First-principles data

MACE-MPA-0 (machine-learned potential) predicts that monoclinic Al₄PAsSb₂ in Cm has a GH of 28.86 GPa, a Young's modulus (Voigt–Reuss–Hill average) of 75.32 GPa, a Hill-averaged Poisson ratio of 0.305, a HV (empirical estimate) of 4.358 GPa, a polycrystalline longitudinal sound velocity of 5.257 km/s and a S-wave velocity of the polycrystalline material of 2.785 km/s.
MEAM (force field) predicts that Co in Im-3m has a GH of 79.22 GPa, a Young's modulus (Voigt–Reuss–Hill average) of 209.6 GPa, an elastic constant C11 of 240.7 GPa, an elastic constant C12 of 174.9 GPa, an elastic constant C44 of 140.7 GPa and a Hill-averaged Poisson ratio of 0.323. As measured, Co (P63/mmc) has a Young's modulus of 207 GPa (298 K). As measured, Co (hexagonal, P63/mmc) has a Poisson's ratio of 0.31. As measured, Co (ε, hcp, P63/mmc) has a shear modulus of 77.3 GPa.
EAM (force field) predicts that monoclinic Fe₃Ni₂ in C2/m has a GH of 43.04 GPa, a Young's modulus (Voigt–Reuss–Hill average) of 117.1 GPa, a Hill-averaged Poisson ratio of 0.361, a polycrystalline longitudinal sound velocity of 4.873 km/s, a S-wave velocity of the polycrystalline material of 2.275 km/s and an elastic-constant Debye temperature TD of 339.0 K. When Fe0.60Ni0.40 (alloy, Fm-3m) is measured, the shear modulus is 72 GPa (paramagnetic-state modulus).
MACE-MPA-0 (machine-learned potential) gives rhombohedral ordered Sn₀.₂Si₀.₈C in R3m a GH of 124.9 GPa, a Young's modulus (Voigt–Reuss–Hill average) of 307.2 GPa, an elastic constant C11 of 374.8 GPa, an elastic constant C12 of 108.6 GPa, an elastic constant C13 of 78.30 GPa and an elastic constant C33 of 428.7 GPa.
GFN1-xTB (tight binding) predicts that monoclinic TiS₃ in P2₁/m (remark: doubtful) has a GH of 26.15 GPa, a Young's modulus (Voigt–Reuss–Hill average) of 68.42 GPa and a Hill-averaged Poisson ratio of 0.308.
GGA-PBE gives orthorhombic Cd₂Zn₃Se₄Te in Imm2 a GH of 19.89 GPa, a Young's modulus (Voigt–Reuss–Hill average) of 52.54 GPa, a Hill-averaged Poisson ratio of 0.321, a polycrystalline longitudinal sound velocity of 3.773 km/s and a S-wave velocity of the polycrystalline material of 1.939 km/s.
PET-MAD-S 1.6 (machine-learned potential) predicts that tetragonal TaNbN in P4/nmm has a GH of 117.8 GPa, a Young's modulus (Voigt–Reuss–Hill average) of 304.3 GPa, an elastic constant C11 of 413.4 GPa, an elastic constant C12 of 212.3 GPa, an elastic constant C13 of 152.1 GPa and an elastic constant C33 of 356.2 GPa.
PET-OMat-S (machine-learned potential) gives monoclinic PtPdGeSi in P2₁/m a GH of 48.66 GPa and a Young's modulus (Voigt–Reuss–Hill average) of 130.7 GPa.
PET-MAD-S 1.6 (machine-learned potential) predicts that trigonal Ge₂Si₃C₃Sn₂ in P3m1 has a GH of 64.92 GPa, a Young's modulus (Voigt–Reuss–Hill average) of 163.8 GPa, an elastic constant C11 of 201.6 GPa, an elastic constant C12 of 68.20 GPa, an elastic constant C13 of 60.11 GPa and an elastic constant C33 of 253.4 GPa.
MACE-MPA-0 (machine-learned potential) gives orthorhombic Ta₂NbN₅ in Cmc2₁ a GH of 77.62 GPa, a Young's modulus (Voigt–Reuss–Hill average) of 207.5 GPa, a highest Γ-point phonon frequency of the simulation cell of 739.2 cm⁻¹, a ΔH_mix relative to Ta₃N₅ (Cmcm) and Nb₃N₅ (Cmcm) of 9.413 meV per atom, a Hill-averaged Poisson ratio of 0.337 and a polycrystalline longitudinal sound velocity of 6.130 km/s.
WC predicts that cubic ordered Zn₀.₂₅Cd₀.₇₅O in P4̄3m has a GH of 17.68 GPa, a Young's modulus (Voigt–Reuss–Hill average) of 50.53 GPa, a ΔH_mix relative to CdO (F4̄3m) and ZnO (F4̄3m) of 15.30 meV per atom, a Hill-averaged Poisson ratio of 0.429, a polycrystalline longitudinal sound velocity of 4.697 km/s and a S-wave velocity of the polycrystalline material of 1.654 km/s.
PET-OMat-S+D3(BJ) (machine-learned potential) predicts that monoclinic BiSbSeTe₂ in C2/m has a GH of 17.80 GPa and a Young's modulus (Voigt–Reuss–Hill average) of 45.67 GPa.
rigid-ion Morse (force field) predicts that rhombohedral Ca₂TiSnO₆ in R3 has a GH of 68.22 GPa, a Young's modulus (Voigt–Reuss–Hill average) of 176.6 GPa, a highest Γ-point phonon frequency of the simulation cell of 761.6 cm⁻¹, a ΔH_mix relative to CaTiO₃ (R3̄) and CaSnO₃ (R3̄) of 2.327 meV per atom, a Hill-averaged Poisson ratio of 0.294 and a polycrystalline longitudinal sound velocity of 7.271 km/s.
EAM (force field) gives cubic FeTi in Pm3̄m a GH of 55.60 GPa, a Young's modulus (Voigt–Reuss–Hill average) of 147.4 GPa, an elastic constant C11 of 175.2 GPa, an elastic constant C12 of 124.0 GPa, an elastic constant C44 of 92.83 GPa and a Hill-averaged Poisson ratio of 0.326. Experiment gives FeTi (Pm-3m) a C11 of 310 GPa (B2 (CsCl type), ultrasonic resonance and velocity), a C12 of 86 GPa (B2 (CsCl type), ultrasonic resonance and velocity) and a C44 of 74.9 GPa (B2 (CsCl type), ultrasonic resonance and velocity).
GFN1-xTB (tight binding) gives monoclinic In₄Ga₆ScAlN₁₂ in Cm a GH of 37.99 GPa, a Young's modulus (Voigt–Reuss–Hill average) of 100.0 GPa, a highest Γ-point phonon frequency of the simulation cell of 551.2 cm⁻¹, a ΔH_mix relative to In₂Ga₃AlN₆ (Pm) and In₂Ga₃ScN₆ (Pm) of 3.093 meV per atom, a Hill-averaged Poisson ratio of 0.316 and a polycrystalline longitudinal sound velocity of 5.021 km/s.
r²SCAN+D3(BJ) gives HfGeZrTiO8 in P2 a GH of 55.01 GPa, a Young's modulus (Voigt–Reuss–Hill average) of 150.9 GPa, a highest Γ-point phonon frequency of the simulation cell of 838.5 cm⁻¹, a ΔH_mix relative to Hf₂ZrTiO₈ (C222) and Ge₂ZrTiO₈ (C222) of 9.290 meV per atom, a Hill-averaged Poisson ratio of 0.372 and a polycrystalline longitudinal sound velocity of 6.838 km/s.